DFT results

When trigonal SnPtS2Te2 (space group #156) is calculated with PBE+D3(BJ), the mean atomic volume is 23 Å³ per atom.
We ran MACE-MPA-0 (machine-learned potential) on monoclinic BaAg2ZrO4 (space group #12) and found that its mean atomic volume is 19 Å³ per atom.
We ran DFT-r2SCAN on TaNb3P3N (space group Pm) and found that its mean atomic volume is 15 Å³ per atom.
When SnBiSbTe4 (space group P2) is calculated with DFT-r2SCAN, the mean atomic volume is 36 Å³ per atom.
When zinc-blende gallium phosphide (space group #216) is calculated with RPBE, the mean atomic volume is 22 Å³ per atom. When it is measured, the volume is 20.24 Å³/atom (diffraction).
When monoclinic ScTaS6 (space group #6) is calculated with rev-vdW-DF2, the mean atomic volume is 19 Å³ per atom.
When PbGe3Se4 (space group I4/mmm) is calculated with rev-vdW-DF2, the mean atomic volume is 24 Å³ per atom.
When monoclinic NbSeSBr2 (space group #8) is calculated with PET-OMAD-S+D3(BJ) (machine-learned potential), the mean atomic volume is 22 Å³ per atom.
We ran DFT-r2SCAN on Li3Sb (space group Immm) and found that its mean atomic volume is 18 Å³ per atom. Experimentally, Li3Sb (Fm-3m) has a volume of 17.75 Å³/atom (diffraction).
When orthorhombic SnGe4C5 (space group #22) is calculated with DFT-r2SCAN, the mean atomic volume is 13 Å³ per atom.
We ran DFT-PBE on zabuyelite (lithium carbonate) (space group #15) and found that its mean atomic volume is 10 Å³ per atom. When it is measured, the volume is 9.88 Å³/atom (diffraction).
We ran PBE+D3(BJ) on HfTiN2Cl2 (space group P21/m) and found that its mean atomic volume is 18 Å³ per atom.
We ran DFT-PBE on cubic indium nitride (space group #216) and found that its mean atomic volume is 16 Å³ per atom. When InN (P63mc) is measured, the volume is 15.39 Å³/atom (diffraction).
When cubic potassium hexachlorotungstate(IV) (space group #225) is calculated with DFT (LDA), the mean atomic volume is 23 Å³ per atom.
We ran DFT-r2SCAN on HfTiO4 (space group Pmma) and found that its mean atomic volume is 13 Å³ per atom.
We ran DFT-PBE on triclinic Zn3Hg3S4Se2 (space group #1) and found that its mean atomic volume is 25 Å³ per atom.
When trigonal Sr3Si6N2O12 (space group #147) is calculated with DFT-r2SCAN, the mean atomic volume is 13 Å³ per atom.
When rhombohedral Ga2Al3As4Sb (space group #160) is calculated with PET-MAD-S 1.6 (machine-learned potential), the mean atomic volume is 24 Å³ per atom.
When Sn3SiGe3C (space group P3m1) is calculated with DFT (LDA), the mean atomic volume is 24 Å³ per atom.
When orthorhombic Pd2GeSi (space group #31) is calculated with PET-OMAD-S (machine-learned potential), the mean atomic volume is 15 Å³ per atom.
We ran PBE+D3(BJ) on tetragonal tin monoxide and found that its mean atomic volume is 17 Å³ per atom. Experiment gives SnO (P4/nmm) a volume of 17.48 Å³/atom (diffraction).
When Heusler LiAg2Sn is calculated with DFT-PBEsol, the mean atomic volume is 17 Å³ per atom. Experimentally, LiAg2Sn (Fm-3m) has a volume of 17.90 Å³/atom (293 K, diffraction).
We ran optB88-vdW on orthorhombic AlIn3Sb2Bi2 (space group #42) and found that its mean atomic volume is 31 Å³ per atom.
When orthorhombic zinc metasilicate (space group #72) is calculated with SevenNet-0 (machine-learned potential), the mean atomic volume is 14 Å³ per atom. When ZnSiO3 (C2/c) is measured, the volume is 11.05 Å³/atom (diffraction).
We ran DFT-PBEsol on rhombohedral Cd2Zn3S4Se (space group #160) and found that its mean atomic volume is 22 Å³ per atom.
We ran DFT-PBEsol on AgCrSeTe (space group R3m) and found that its mean atomic volume is 26 Å³ per atom.
When ZrTiSi4 (space group Pmmn) is calculated with PET-MAD-S 1.6 (machine-learned potential), the mean atomic volume is 15 Å³ per atom.
We ran vdW-DF2 on cubic perovskite calcium stannate (space group #221) and found that its mean atomic volume is 14 Å³ per atom. When it is measured, the volume is 12.28 Å³/atom (diffraction).
When cubic ScAl3N4 (space group #221) is calculated with DFT-PBE, the mean atomic volume is 9 Å³ per atom.
When monoclinic In2GaAlSbAs3 (space group #8) is calculated with PET-OMAD-S (machine-learned potential), the mean atomic volume is 27 Å³ per atom.
When MoNi4 (space group I4/m) is calculated with MACE-MPA-0 (machine-learned potential), the mean atomic volume is 12 Å³ per atom. In experiments on MoNi4 (I4/m), the volume is 11.66 Å³/atom (diffraction).
We ran PET-OMat-S (machine-learned potential) on orthorhombic YSc3In2N6 (space group #25) and found that its mean atomic volume is 13 Å³ per atom.